First-principles data

When BaSrCaFeSe6 (space group P42/mmc) is calculated with PBEsol, the magnetic moment is 0.26 μB/atom.
When NaLi2CrO4 (space group I-42m) (at 7.5 GPa) is calculated with r2SCAN, the magnetic moment is 0.12 μB/atom.
We ran PBEsol on TaCo6Ti5 (space group Cmmm) (under 5 GPa) (remark: doubtful) and found that its magnetic moment is 0.29 μB/atom.
We ran mBEEF on LaCoRhPt3 (space group Imma) (remark: not the ground state) and found that its magnetic moment is 0.43 μB/atom.
When CeSn (space group I41/amd) is calculated with BLYP, the magnetic moment is 0.31 μB/atom.
When Sc3CoAg2 (space group P4/mmm) (+1.5% equibiaxial strain in (001)) is calculated with MS0, the magnetic moment is 0.11 μB/atom.
We ran PBEsol on Mn4HgS4Te (space group Cm) (keeping the Cd4HgS4Te lattice) and found that its magnetic moment is 2.00 μB/atom.
We ran rSCAN on CrRh2Pb (space group I4/mmm) (on the lattice of CrRh2Sn) and found that its magnetic moment is 0.00 μB/atom.
We ran PBEsol+SOC on URuGa5 (space group P4/mmm) (+3.6% shear strain between [110] and [001]) (remark: not the ground state; doubtful) and found that its magnetic moment is 0.10 μB/atom.
We ran optPBE-vdW on MgNi2O3 (space group Immm) (remark: not the ground state) and found that its magnetic moment is 0.64 μB/atom.
When FeCoNi4 (space group Pmmm) is calculated with PBEsol, the magnetic moment is 1.10 μB/atom.
We ran PBEsol on SmS2 (space group P21/c) and found that its magnetic moment is 1.71 μB/atom.
When Mn5Ir (space group P4/mmm) is calculated with PBEsol (remark: doubtful), the magnetic moment is 0.25 μB/atom.
When AgCoCl3 (space group Cmc21) is calculated with HSE06+D3(BJ), the magnetic moment is 0.60 μB/atom.
When D022 VPt3 (space group I4/mmm) (-1.5% biaxial strain in the (100) plane) is calculated with PBEsol, the magnetic moment is 0.08 μB/atom. When unstrained VPt3 (I4/mmm) is measured, the saturation moment per atom is 0.025 μB (4.2 K, high-field magnetization to 150 kOe).
We ran LDA on LaCoGe (space group P4/nmm) and found that its magnetic moment is 0.11 μB/atom.
We ran GAM on HfFe4Zr (space group F-43m) and found that its magnetic moment is 1.21 μB/atom.
We ran WC on CuFeO2 (space group P63/mmc) (spins up-down-up-down) and found that its magnetic moment is 0.00 μB/atom. When CuFeO2 (delafossite, rhombohedral, R-3m) is measured, the saturation moment per atom is 1.25 μB (powder, in a saturating field, 8 K, pulsed-field magnetization).
When M'-ErTaO4 (keeping the ScTaO4 lattice) is calculated with HSE06, the magnetic moment is 0.50 μB/atom.
We ran PBEsol on TaCo8 (space group I4/mmm) (FM ordering) and found that its magnetic moment is 1.09 μB/atom.
We ran PBEsol+SOC on LiSmPd2P2 (space group P-3m1) (uniaxial [1-100] strain of -2.4%) and found that its magnetic moment is 0.91 μB/atom.
When CrSn2 (space group P6222) (-1.5% equibiaxial strain in (0001)) is calculated with r2SCAN, the magnetic moment is 1.29 μB/atom.
When C14H10Cl4FeO2S7 (space group P-1) (at 4 GPa) is calculated with vdW-DF-cx, the magnetic moment is 0.13 μB/atom.
When GdS2 (space group P21/c) is calculated with r2SCAN, the magnetic moment is 2.33 μB/atom.